In the lab, LuNi2B2C (I4/mmm) shows a = 3.463 Å (298 K). Within PBEsol, LuNi2B2C [I4/mmm] is found to have an a of 3.431 Å, a unit cell dimension c of 10.47 Å, a crystal density of 8.783 g/cm³, an average nearest-neighbor distance of 1.834 Å, a shortest bond length from Ni to its first coordination sphere of 2.053 Å and a longest Ni–X distance (X = first-shell neighbor) of 2.053 Å.
Experiment gives SrZrO3 (Pnma) a formation enthalpy of -422.6 kcal/mol (298 K). cubic SrZrO3 was studied in LDA (remark: doubtful: it includes the strain energy of another functional's geometry), where its E_f equals -3.6 eV atom⁻¹.
Within Stillinger-Weber (force field), a two-dimensional structure of MoSTe (under an in-plane biaxial strain of +1.5%) is found to have an elastic strain energy of 4.357 meV/atom and an average in-plane stress (tensile positive) of 1.371 N/m.
Cu2InGaS4 [I-4] (lattice fixed to that of Cu2InGaSe4) was studied in r²SCAN, where its average nearest-neighbor distance equals 2.433 Å and its average of the 4 shortest interatomic distances from the S site equals 2.471 Å.
W3GeSi5 [Fmm2] (biaxial ε_∥ = +3%, (001) plane) was studied in r2SCAN+D3(BJ)-ATM (remark: doubtful: the average over energy may be far from the value at the Fermi level itself, and can even change the other way), where its D(E) averaged from about 0.2 eV below to about 0.2 eV above E_F equals 0.080 states/eV per atom.
Ruddlesden-Popper Sr2TiO4 (biaxial ε_∥ = -1%, (110) plane) was studied in PW91 (remark: doubtful), where its reciprocal of the direction-averaged inverse hole effective mass equals 1.465 m0.
Within PBE, CsRbCu2Hf2N4 [I-42m] (+0.5% biaxial strain in the (001) plane) (remark: doubtful: the gap is so narrow that the bands may be inverted) is found to have a CBM effective mass of 0.31 m0.
RhPtAl2 [P4/mmm] (-0.75% biaxial strain in the (001) plane) was studied in PBE, where its D(E) averaged from about 0.2 eV below to about 0.2 eV above E_F equals 0.422 states/eV per atom and its average electron speed at the Fermi level equals 5.612 10⁵ m/s.
As measured, unstrained LiZnN (F-43m) has a volume of 9.67 Å³/atom (diffraction). LiZnN [F-43m] (biaxial ε_∥ = +1.6%, (110) plane) was studied in PBE+D3, where its mean atomic volume equals 10 Å3/atom.
Within r2SCAN+rVV10, ZnGeN2 [P-6m2] is found to have an average electron speed at the Fermi level of 3.595 10⁵ m/s.
Within PBEsol, FeCo2Ni [P-6m2] (remark: doubtful) is found to have a D(E) averaged from about 0.2 eV below to about 0.2 eV above E_F of 1.083 states/eV per atom.
Within PBE, In2GaAlN4 [Cm] is found to have a mean atomic volume of 13 Å3/atom.
ZrI4 [P-43m] was studied in LDA, where its mean atomic volume equals 42 Å3/atom.
Y3Sc4InN8 [Pm] was studied in vdW-DF-C09, where its CBM effective mass equals 0.26 m0.
Within PBE+rVV10L, WSeTe [P3m1] (under 2 GPa pressure) is found to have a density of states at the Fermi energy of 0.297 states/eV per atom and an average electron speed at the Fermi level of 3.215 10⁵ m/s.
When unstrained Nb2O5 (phase not stated) is measured, the electron mass is 3 m_e (density-of-states). Within LDA, Nb2O5 [Pbam] (biaxial ε_∥ = +1.5%, (010) plane) is found to have a CBM effective mass of 0.93 m0.